DFT results

Q: What does GFN1-xTB (tight binding) give for B2NP (space group No. 156) (remark: without LO-TO splitting)?
A: The highest optical phonon frequency at Γ is 967 1/cm.

Task: estimate the RPBE+D3 result for 4H-SiC (space group No. 186) (remark: without LO-TO splitting).
Answer: highest optical phonon frequency at Γ 905 1/cm
As measured, SiC (3-layer polytype, F-43m) has a highest zone-centre phonon of 795 cm⁻¹ (Raman).

Q: What does GGA-PBE give for MoW (space group No. 65) (+0.75% isotropic strain within the (010) plane) (remark: without LO-TO splitting)?
A: The highest optical phonon frequency at Γ is 238 1/cm.

Q: What does MACE-MPA-0 (machine-learned potential) give for AlGa (space group P4/mmm) (at 4 GPa) (remark: without LO-TO splitting)?
A: The highest optical phonon frequency at Γ is 253 1/cm.

Task: estimate the CHGNet 0.3.0 (machine-learned potential) result for CaSrO2 (space group No. 166) (P = 4 GPa) (remark: without LO-TO splitting).
Answer: highest optical phonon frequency at Γ 419 1/cm

Task: estimate the PET-OMat-S (machine-learned potential) result for Hg2ZnS2Se (space group P3m1) (remark: without LO-TO splitting).
Answer: highest optical phonon frequency at Γ 271 1/cm

Q: What does PET-MAD-S 1.6+D3(BJ) (machine-learned potential) give for BiSbSe3 (space group No. 160) (remark: without LO-TO splitting)?
A: The highest optical phonon frequency at Γ is 202 1/cm.

Task: estimate the PET-OMat-S (machine-learned potential) result for NaCu2 (space group Fd-3m) (remark: without LO-TO splitting).
Answer: highest optical phonon frequency at Γ 237 1/cm

Q: What does MACE-MPA-0 (machine-learned potential) give for Al2YLaO6 (space group No. 121) (remark: without LO-TO splitting)?
A: The highest optical phonon frequency at Γ is 738 1/cm.

Q: What does MACE-MPA-0 (machine-learned potential) give for InB3P2Sb2 (space group No. 6) (remark: without LO-TO splitting)?
A: The highest optical phonon frequency at Γ is 564 1/cm.

Q: What does GGA-PBEsol give for ZnLiN (space group No. 216) (-0.8% isotropic strain within the (110) plane) (remark: without LO-TO splitting)?
A: The highest optical phonon frequency at Γ is 498 1/cm.

Q: What does GGA-PBEsol give for InAgK2F6 (space group No. 225) (remark: without LO-TO splitting)?
A: The highest optical phonon frequency at Γ is 502 1/cm.

Task: estimate the optB88-vdW result for 2H-WS2 (+3% isotropic strain within the (0001) plane) (remark: without LO-TO splitting).
Answer: highest optical phonon frequency at Γ 408 1/cm
Experiment gives unstrained WS2 (P63/mmc) a highest zone-centre phonon of 438.3 cm⁻¹ (powder, 300 K, infrared reflectance).

Task: estimate the PBE+D3(BJ) result for W2NbTaS4Se4 (space group No. 187) (remark: without LO-TO splitting).
Answer: highest optical phonon frequency at Γ 401 1/cm

Q: What does r2SCAN meta-GGA give for WMoO6 (space group P4cc) (-0.5% biaxial strain in the (100) plane) (remark: without LO-TO splitting)?
A: The highest optical phonon frequency at Γ is 1056 1/cm.

Task: estimate the MACE-MPA-0 (machine-learned potential) result for alumotantite (TaAlO4) (under biaxial strain of +1.6% in the (010) plane, other dimensions fixed) (remark: without LO-TO splitting).
Answer: highest optical phonon frequency at Γ 779 1/cm